Simulation summary

Within r²SCAN+rVV10, Reuss's bound at 300 K, NiDy2Sb4 (P-4m2) is found to have a Reuss bulk modulus KR at 300 K (r2SCAN) of 75.5 GPa.
Within r²SCAN+rVV10, Reuss's bound at 300 K, V2Ba3O8 (R-3m) is found to have a Reuss bulk modulus KR at 300 K (r2SCAN) of 77.3 GPa.
Within r²SCAN, Reuss's bound at 300 K, Al5Mn2Ti (I4/mmm) is found to have a Reuss bulk modulus KR at 300 K (r2SCAN) of 102.2 GPa.
RhRu2 (Cmcm) was studied in r²SCAN, Reuss's bound at 300 K, where its Reuss bulk modulus KR at 300 K (r2SCAN) equals 307.1 GPa.
Within r²SCAN, Reuss's bound at 300 K, Y3GaO6 (Cmc21) is found to have a Reuss bulk modulus KR at 300 K (r2SCAN) of 142.8 GPa.
ZrTiTe4 (P2/m) was studied in r²SCAN+rVV10, Reuss's bound at 300 K, where its Reuss bulk modulus KR at 300 K (r2SCAN) equals 22.9 GPa.
Within r²SCAN, Reuss's bound at 300 K, ULa6O12 (R-3) is found to have a Reuss bulk modulus KR at 300 K (r2SCAN) of 122.1 GPa.
Within r²SCAN, Reuss's bound at 300 K, Al6Cu6Er (Immm) is found to have a Reuss bulk modulus KR at 300 K (r2SCAN) of 119.0 GPa.
Within r²SCAN, Reuss's bound at 300 K, MgCaSiO4 olivine is found to have a Reuss bulk modulus KR at 300 K (r2SCAN) of 104.0 GPa. Measurements on it find a bulk modulus of 113 GPa (olivine, single crystal, 300 K, isothermal, K' fixed at 4, natural sample with minor Fe, high-pressure X-ray diffraction).
PbCs4Cl6 (R-3c) was studied in r²SCAN+rVV10, Reuss's bound at 300 K, where its Reuss bulk modulus KR at 300 K (r2SCAN) equals 13.8 GPa. In the lab, it shows a bulk modulus of 13.2 GPa (trigonal phase I, single crystal, 300 K, high-pressure single-crystal X-ray diffraction).
YB4 (P4/mbm) was studied in r²SCAN, Reuss's bound at 300 K, where its Reuss bulk modulus KR at 300 K (r2SCAN) equals 175.7 GPa. Experiment gives YB4 (P4/mbm) a bulk modulus of 185 GPa (powder, high-pressure X-ray diffraction).
Ga10NiLa2 (I4/mmm) was studied in r²SCAN+rVV10, Reuss's bound at 300 K, where its Reuss bulk modulus KR at 300 K (r2SCAN) equals 80.2 GPa.